{"formula": "IrAsI", "case": "two-dimensional crystal", "xc": "PBE", "remark": "doubtful", "work function φ [eV]": 4.69}
{"formula": "Mo3WS8", "sg": "Imm2", "case": "neutral S vacancy (site 2 of 4), 24-atom cell, from the pure elements", "xc": "rev-vdW-DF2", "remark": "doubtful: it includes the strain energy of another functional's geometry", "defect formation enthalpy ΔHf [eV]": 3.22}
{"formula": "ordered Ga0.2Al0.8Sb", "sg": "R3m, no. 160", "xc": "PET-MAD-S 1.6+D3(BJ) (machine-learned potential)", "elastic stiffness constant C44 [GPa]": 23.50, "Voigt-Reuss-Hill Poisson ratio ν_VRH": 0.282, "empirical-model Hv [GPa]": 4.028, "aggregate compressional wave velocity VP [km/s]": 4.413, "transverse sound velocity vt of the polycrystalline aggregate [km/s]": 2.432, "θD from elastic constants [K]": 262.8}
{"formula": "BN", "sg": "P-6m2, no. 187", "case": "two-dimensional crystal, 3-layer-thick film", "xc": "HSE06", "VBM depth below vacuum [eV]": 6.60}
{"formula": "Al2CuNi", "sg": "P4/mmm, no. 123", "case": "(110) surface plane, thickness t = 6.2 Å", "xc": "PBEsol", "remark": "doubtful: it includes the strain energy of another functional's geometry", "specific surface energy [J/m^2]": 1.75}
{"formula": "ordered Cd0.25Zn0.75S", "sg": "Amm2, no. 38", "case": "(010) surface plane, thickness t = 9.3 Å", "xc": "LDA", "theoretical band gap Eg [eV]": 0.00, "measured": "Cd0.25Zn0.75S (alloy, P63mc): band gap 3.2 eV (film, optical absorption)"}
{"formula": "PdK2O2", "sg": "Immm, no. 71", "xc": "MACE-MPA-0 (machine-learned potential)", "average volume per atom [Å^3/atom]": 18.1}
{"formula": "Sn2GeSe6", "sg": "C2/m", "case": "sheet, 1 layer", "xc": "LDA", "VBM depth below vacuum [eV]": 5.86}
{"formula": "TaMoN2", "sg": "P-3m1", "case": "neutral Ta vacancy, 36-atom cell, from the pure elements", "xc": "PET-OMat-S (machine-learned potential)", "defect formation enthalpy ΔHf [eV]": 1.82}
{"formula": "NbSSe", "sg": "R3m, no. 160", "xc": "MS2", "density of electronic states g(E) within roughly 0.2 eV on either side of the Fermi level [states/eV per atom]": 0.865, "mean Fermi speed [10⁵ m/s]": 2.338}
{"formula": "ordered Ta0.5Nb0.5C", "sg": "R-3m, no. 166", "case": "(11-20) surface plane, thickness t = 6.3 Å", "xc": "PBEsol", "work function φ [eV]": 4.18}
{"formula": "ordered YAlGe0.5Si0.5", "sg": "Amm2, no. 38", "xc": "PBEsol", "average volume per atom [Å^3/atom]": 19.5}
{"formula": "K2ClBr", "sg": "R-3m", "xc": "MACE-MPA-0+D3(BJ) (machine-learned potential)", "average volume per atom [Å^3/atom]": 33.1}
{"formula": "CdLa2Si", "sg": "Amm2, no. 38", "xc": "PBE", "cell length a [Å]": 4.369, "lattice constant b [Å]": 4.527, "c lattice constant [Å]": 11.69, "crystal density [g/cm³]": 6.010, "average nearest-neighbor distance [Å]": 2.992, "shortest interatomic contact [Å]": 2.768}
{"formula": "Ag3NaI4", "sg": "P-43m, no. 215", "xc": "RPBE", "average volume per atom [Å^3/atom]": 41.9}
{"formula": "MgHg2Zn3S6", "sg": "Cm", "case": "Cu substituting for Zn (site 3 of 3), 1 in 6", "xc": "PBEsol", "remark": "doubtful", "total spin magnetic moment of the cell [Bohr magnetons]": 0.105, "largest on-site spin moment [Bohr magnetons]": 0.034}
{"formula": "NiAsSe", "sg": "P2_13, no. 198", "case": "N incorporated on the Se sublattice, 1/8 substitution", "xc": "MACE-MPA-0 (machine-learned potential)", "substitution energy [eV]": 2.99}
{"formula": "Al2GaScO6", "sg": "R3, no. 146", "case": "neutral vacant Al site (site 2 of 2), 40-atom simulation cell", "xc": "PBE", "avg. 1NN radial relaxation around the defect (+ outward, − inward) [Å]": 0.213, "greatest distance moved by any host atom [Å]": 0.307}
{"formula": "wurtzite ZnO", "sg": "P63mc", "xc": "PBEsol", "average volume per atom [Å^3/atom]": 11.8, "measured": "volume 11.80 Å³/atom (diffraction)"}
{"formula": "ordered Cd0.25Hg0.75Te", "sg": "Pmm2, no. 25", "case": "neutral Cd-on-Hg antisite defect (site 1 of 4), relative to the pure elements, supercell of 32 atoms", "xc": "r2SCAN+rVV10+SOC", "remark": "doubtful: it includes the strain energy of another functional's geometry", "defect formation enthalpy ΔHf [eV]": -0.62}
{"formula": "ordered Na0.75Li0.25H", "sg": "Pm-3m, no. 221", "xc": "r2SCAN+D3(BJ)-ATM", "average volume per atom [Å^3/atom]": 12.2}
{"formula": "ordered Sn0.5Si0.5C", "sg": "P3m1, no. 156", "case": "neutral vacant Sn site (site 3 of 3), 36-atom simulation cell", "xc": "PBE", "remark": "doubtful: the moment doesn't fit the electron count, so bands are partly filled on this k-mesh", "total spin magnetic moment of the cell [Bohr magnetons]": 2.233, "largest on-site spin moment [Bohr magnetons]": 0.233}
{"formula": "CdPbSSe", "sg": "R3m, no. 160", "case": "(11-20) surface plane, thickness t = 6.3 Å", "xc": "PBE0@PBE", "electron affinity χ [eV]": 3.24}
{"formula": "Sr2PdO3", "sg": "Immm", "case": "(010) surface, 6.0 Å film", "xc": "PBEsol", "specific surface energy [J/m^2]": 1.20}